NaAg₃Li₂Sb₂ [P3m1, #156] by HSE06 hybrid DFT → volume per atom 21.2 A^3/atom
GeSbTe₃ [R3m, #160], -0.8% uniaxial strain parallel to [11̄00] by rVV10 → density of electronic states g(E) within roughly 0.2 eV on either side of the Fermi level 0.618 states/eV per atom, ΔE vs. the undeformed cell 0.180 meV/atom, uniaxial tensile stress (negative in compression) -0.261 GPa
lead zirconate (PbZrO₃) [P2₁/m, #11], under 8 GPa pressure by HSE06 hybrid DFT → computed minimum vertical band gap 4.004 eV
Ru₂Co [P6̄2m, #189] by MACE-MPA-0 (machine-learned potential) → formation energy per atom 0.11 eV atom⁻¹
SrPdCd₄ [F4̄3m, #216] by WC → density of electronic states g(E) within roughly 0.2 eV on either side of the Fermi level 0.091 states/eV per atom
Fr₅CuO₂Te [P4/mmm, #123] by r2SCAN+D3(BJ)-ATM (remark: doubtful) → direction-averaged hole mass mh (harmonic mean) 2.208 m0
CaHfPt₂ [P4/mmm, #123] by DFT (PBEsol) (remark: without LO-TO splitting) → highest phonon wavenumber at q = 0 (without LO–TO splitting) 204 cm⁻¹
YCuMnGe₂ [I4̄m2, #119] by N12 → volume per atom 16.3 A^3/atom
sphalerite (zinc sulfide) by DD-RSH-CAM → computed minimum vertical band gap 4.044 eV; vs experiment: band gap = 3.54 eV (zincblende, 300 K, direct)
SrMgLa2 [Pmm2] by r2SCAN meta-GGA → density 4.362 g/cc, average distance from each atom to its closest neighbor 3.475 Å, unit cell dimension a 3.834 Å, b 4.853 Å, c 7.973 Å, mean distance d_avg of the 12 nearest atoms from the Sr site 3.877 Å
scheelite-type yttrium orthovanadate [I4₁/a, #88], +2% uniaxial strain parallel to [001] by DFT (PBEsol) → computed band gap 2.79 eV; vs experiment: unstrained YVO4 (I41/amd): band gap = 3.8 eV
ordered K₀.₅Rb₀.₅TlO [Cm, #8], ε_biax = -2.4% in the (010) plane, all other strains zero by DFT (PBEsol) → min. optical phonon freq. at Γ (imag. as negative) 52.41 cm⁻¹, ε∞ (isotropic average) 5.255, polarization-averaged long-wavelength refractive index 2.292
Ge₇C [Pmm2, #25] by DFT (PBEsol) → formation energy per atom 0.26 eV atom⁻¹
K₂CaZnF₆ [Fm3̄m, #225] by r2SCAN meta-GGA → total (electronic + ionic) dielectric constant 12.8
CaCo2O6 [P-31m], +0.75% uniaxial strain along [11-20] by PET-OMat-S (machine-learned potential) → volume per atom 11.5 A^3/atom
NbNO [I4₁md, #109] by DFT (PBEsol) → min. optical phonon freq. at Γ (imag. as negative) 86.83 cm⁻¹, Tr(κL)/3 at 300 K 8.839 W/m·K, κL (⊥ c, 300 K) 11.14 W/m·K, lattice thermal conductivity (κxx + κyy + κzz)/3 at 300 K with one isotope per element 8.841 W/m·K
Ba₂SrZn [P4mm, #99] by HSEsol+SOC → density of electronic states g(E) within roughly 0.2 eV on either side of the Fermi level 1.036 states/eV per atom, Fermi velocity averaged over the Fermi surface 2.950 10⁵ m/s
ScAlTa₂O₈ [P2/m, #10] by DFT (PBEsol) → direction-averaged hole mass mh (harmonic mean) 1.862 m0, Voigt–Reuss–Hill shear modulus 107.6 GPa, modulus of elasticity (Hill average) 276.5 GPa, ν_VRH 0.284, speed of sound (longitudinal, polycrystalline) 7.122 km s⁻¹
ordered Cs₁.₅K₀.₅Pb₂O₃ [R3, #146] by DFT (PBEsol) → computed band gap 1.66 eV
ordered Si₀.₅Ge₀.₅ [P6̄m2, #187], +1.2% [0001]/[112̄0] shear strain by PET-OMat-S (machine-learned potential) → min. optical phonon freq. at Γ (imag. as negative) 66.32 cm⁻¹
2H-gallium arsenide by r2SCAN meta-GGA (remark: without LO-TO splitting) → highest phonon wavenumber at q = 0 (without LO–TO splitting) 266 cm⁻¹; vs experiment: GaAs (P63mc): highest zone-centre phonon = 267 cm⁻¹ (nanostructure, Raman scattering at room temperature)
CaScZn₄ [F4̄3m, #216] by r2SCAN meta-GGA → formation energy per atom -0.30 eV atom⁻¹
Mg₂Ni₃As [R3̄m, #166] by SevenNet-0 (machine-learned potential) → bulk modulus B0 114 GPa
La2CuGa [Pmm2] by PET-OMat-S (machine-learned potential) → min. optical phonon freq. at Γ (imag. as negative) 46.85 cm⁻¹